{"formula": "Sc5Co4Pb", "sg": "P4/mmm", "xc": "r2SCAN meta-GGA", "remark": "doubtful", "mean atomic volume [Å³/atom]": 17}
{"formula": "TiZr2CrN4", "sg": "R3m", "xc": "PET-OMat-S (machine-learned potential)", "mean atomic volume [Å³/atom]": 11}
{"formula": "tantalum niobium chromium nitride TaNb2Cr2N5", "sg": "#44", "xc": "MACE-MPA-0 (machine-learned potential)", "mean atomic volume [Å³/atom]": 10}
{"formula": "Rh5Cu2 intermetallic", "sg": "#71", "case": "+2.4% uniaxial strain along [001]", "xc": "DFT (PBEsol)", "mean atomic volume [Å³/atom]": 13}
{"formula": "AlIn intermetallic", "sg": "#59", "xc": "PET-OMAD-S (machine-learned potential)", "mean atomic volume [Å³/atom]": 22}
{"formula": "MoZrSe3Te", "sg": "Pm", "xc": "rev-vdW-DF2", "mean atomic volume [Å³/atom]": 23}
{"formula": "beta-MoB", "sg": "Cmcm", "xc": "DFT (PBEsol)", "mean atomic volume [Å³/atom]": 10, "observed": "MoB (I41/amd): volume 10.23 Å³/atom (diffraction)"}
{"formula": "Sn3Ge2Si7", "sg": "#8", "case": "+2.4% uniaxial strain along [001]", "xc": "GFN1-xTB (tight binding)", "mean atomic volume [Å³/atom]": 24}
{"formula": "Ni8Zn intermetallic", "sg": "#139", "xc": "DFT (PBEsol)", "mean atomic volume [Å³/atom]": 11}
{"formula": "YZrNO2", "sg": "#24", "case": "at 4 GPa", "xc": "HSE06 hybrid DFT", "mean atomic volume [Å³/atom]": 13}
{"formula": "Fe4Pt6CoNi intermetallic", "sg": "#123", "case": "at 8 GPa", "xc": "EAM (force field)", "mean atomic volume [Å³/atom]": 12}
{"formula": "BaMnOsO6", "sg": "P312", "case": "spins parallel", "xc": "AM05", "mean atomic volume [Å³/atom]": 14}
{"formula": "FeCuSb2O6", "sg": "#146", "xc": "DFT (PBEsol)", "mean atomic volume [Å³/atom]": 13}
{"formula": "indium gallium aluminum nitride InGa4Al2N7", "sg": "#160", "xc": "GFN1-xTB (tight binding)", "mean atomic volume [Å³/atom]": 13}
{"formula": "WCo intermetallic", "sg": "#221", "xc": "DFT (PBEsol)", "remark": "not the ground state", "mean atomic volume [Å³/atom]": 13}
{"formula": "Ge2SnS3", "sg": "#59", "xc": "DFT (PBEsol)", "mean atomic volume [Å³/atom]": 21}
{"formula": "MnFe14Co intermetallic", "sg": "#65", "case": "-1% uniaxial strain along [100]", "xc": "DFT (PBEsol)", "mean atomic volume [Å³/atom]": 11}
{"formula": "MoAu2 intermetallic", "sg": "#191", "xc": "EAM (force field)", "mean atomic volume [Å³/atom]": 17}
{"formula": "Co2Ni intermetallic", "sg": "#164", "xc": "EAM (force field)", "mean atomic volume [Å³/atom]": 11}
{"formula": "potassium lanthanum tin oxide KLaSn2O6", "sg": "#123", "case": "+1.2% uniaxial strain along [100]", "xc": "r2SCAN meta-GGA", "mean atomic volume [Å³/atom]": 14}
{"formula": "scandium ruthenium selenide Sc6RuSe2", "sg": "#189", "xc": "OFR2", "mean atomic volume [Å³/atom]": 20}
{"formula": "In3Ga2As3Sb2", "sg": "#44", "case": "-1.5% uniaxial strain along [010]", "xc": "DFT (PBEsol)", "mean atomic volume [Å³/atom]": 28}
{"formula": "Y3Pd2Sn7 intermetallic", "sg": "#166", "xc": "DFT (PBEsol)", "mean atomic volume [Å³/atom]": 24}
{"formula": "vanadium selenide V2Se", "sg": "#129", "case": "+2.4% uniaxial strain along [001]", "xc": "r²SCAN+D3(BJ)", "mean atomic volume [Å³/atom]": 16}
{"formula": "MnCo2 intermetallic", "sg": "#227", "xc": "TM", "mean atomic volume [Å³/atom]": 12}
{"formula": "pyrite-type PtP2", "sg": "Pa-3", "xc": "DFT (PBEsol)", "mean atomic volume [Å³/atom]": 15, "observed": "volume 15.40 Å³/atom (diffraction)"}
{"formula": "calcium nickel chloride CaNiCl6", "sg": "#148", "xc": "DFT-LDA", "mean atomic volume [Å³/atom]": 21}
{"formula": "InAlB2N4", "sg": "#121", "xc": "r2SCAN meta-GGA", "mean atomic volume [Å³/atom]": 9}
{"formula": "La4RhAg2In intermetallic", "sg": "#166", "xc": "DFT (PBEsol)", "mean atomic volume [Å³/atom]": 26}
{"formula": "hexagonal GdPdAl", "xc": "HISS", "mean atomic volume [Å³/atom]": 20}
{"formula": "Sr3Al3Si2NbO14", "sg": "P321", "xc": "r2SCAN meta-GGA", "mean atomic volume [Å³/atom]": 13}
{"formula": "NaCuBrI", "sg": "P3m1", "xc": "WC", "mean atomic volume [Å³/atom]": 31}